Calculated properties

DFT-HSE06 run on RuCoAg2Al6 (space group P3m1) finished: volume = 15.8 Å³ per atom
rMS-RPBEl run on BaMoS3 (space group Pm-3m) finished: volume = 22.3 Å³ per atom
rev-vdW-DF2 run on Cu₂MoCl₆ (space group R-3, rhombohedral), -1.5% biaxial strain in the (0001) plane finished: volume = 21.1 Å³ per atom
DFT-PBEsol run on LaCuGe (space group P-6m2, hexagonal), +1.5% biaxial strain in the (0001) plane finished: volume = 21.6 Å³ per atom
r2SCAN+D3(BJ) run on Zr₃Nb₂Se₁₀ (space group C2/m, monoclinic) finished: volume = 23.9 Å³ per atom
DFT-PBEsol run on NaBiTi₂O₆ (BNT) (space group C2/m, monoclinic) finished: volume = 15.2 Å³ per atom
EAM (force field) run on Ti₄W₅ (space group I4/mmm, tetragonal) finished: volume = 16.6 Å³ per atom
DFT-PBEsol run on SrIn₂O₄ (strontium indium oxide) (space group Ama2, orthorhombic), +1.5% biaxial strain in the (001) plane finished: volume = 17.7 Å³ per atom [measured: unstrained SrIn2O4 (Pnma): volume = 13.10 Å³/atom (diffraction)]
r2SCAN+D3(BJ) run on C₃H₃BrN₂Se₃ (space group P2₁/m, monoclinic) finished: volume = 17.5 Å³ per atom
HSE06+D3 run on In₇GaSe₄S₄ (space group P3m1, trigonal), -0.75% uniaxial strain along [0001] finished: volume = 27.8 Å³ per atom
PET-MAD-S 1.6 (machine-learned potential) run on SrLaAgZn (space group Pm, monoclinic), Pm order with 50% unlike pairs finished: volume = 29.3 Å³ per atom
DFT-PBEsol run on Ti₃RuCoCu (space group I4/mmm, tetragonal), I4/mmm order with 80% unlike pairs finished: volume = 13.6 Å³ per atom
DFT-HSE06 run on NbMnRhAl (space group F-43m, cubic) finished: volume = 13.8 Å³ per atom
rev-vdW-DF2 run on Sb₂Te₃ (diantimony tritelluride) (space group P2₁/m, monoclinic) finished: volume = 34.4 Å³ per atom [measured: Sb2Te3 (R-3m): volume = 31.97 Å³/atom (302 K, diffraction)]
r2SCAN-L run on high-temperature cubic Ni₃Sn finished: volume = 12.8 Å³ per atom [measured: volume = 13.37 Å³/atom (diffraction)]
PET-OMAD-S (machine-learned potential) run on Zr₃PdSi₃ (space group C2/m, monoclinic), +1.5% biaxial strain in the (001) plane finished: volume = 17.2 Å³ per atom
DFT-PBEsol run on MnRh₂Ge₄ (space group P4/mmm, tetragonal) finished: volume = 14.6 Å³ per atom
DFT-PBEsol run on K₂AuCuSe₂ (space group C2/m, monoclinic) finished: volume = 30.8 Å³ per atom
PET-MAD-S 1.6 (machine-learned potential) run on CuIn₂BiSe₂ (space group I-4m2, tetragonal) finished: volume = 28.7 Å³ per atom
DFT-r2SCAN run on Pt6Al (space group R-3) finished: volume = 15.2 Å³ per atom
PET-OMat-S (machine-learned potential) run on pyrochlore yttrium ruthenate finished: volume = 12.1 Å³ per atom
DFT-PBEsol run on CePd₂Al₃In₅ (space group Cm, monoclinic), +1.5% biaxial strain in the (100) plane finished: volume = 20.9 Å³ per atom
PET-OMat-S (machine-learned potential) run on Bi₂Te₃ (dibismuth tritelluride) (space group Fdd2, orthorhombic), -2% biaxial strain in the (100) plane (remark: doubtful: it relaxed to a cell whose proportions differ from the given one's by over 8%) finished: volume = 38.0 Å³ per atom [measured: unstrained Bi2Te3 (R-3m): volume = 33.87 Å³/atom (diffraction)]
DFT-PBEsol run on Cr3FeCo4 (space group Pmm2) finished: volume = 10.2 Å³ per atom
PET-OMAD-S (machine-learned potential) run on LaAgZn₂Si (space group Imm2, orthorhombic) finished: volume = 18.8 Å³ per atom
DFT-PBEsol run on CsMnC₃N₃ (space group Fm-3m, cubic) finished: volume = 15.5 Å³ per atom
DFT-PBEsol run on Y8InSb3Te4 (space group R-3m) finished: volume = 28.5 Å³ per atom
rVV10 run on C₆H₄BrNO (space group P2₁, monoclinic) finished: volume = 11.7 Å³ per atom [measured: volume = 11.84 Å³/atom (100 K, diffraction)]
MS1 run on Ga₃Al₂P₄As (space group R3m, rhombohedral), +0.5% biaxial strain in the (0001) plane finished: volume = 21.2 Å³ per atom
DFT-PBEsol run on Ni₂CoSn (space group F-43m, cubic) finished: volume = 12.4 Å³ per atom
PET-OMat-S (machine-learned potential) run on MgGa6Al (space group P4/mmm) finished: volume = 18.5 Å³ per atom
DFT-r2SCAN run on W2RuPt9 (space group P4/mmm) finished: volume = 15.2 Å³ per atom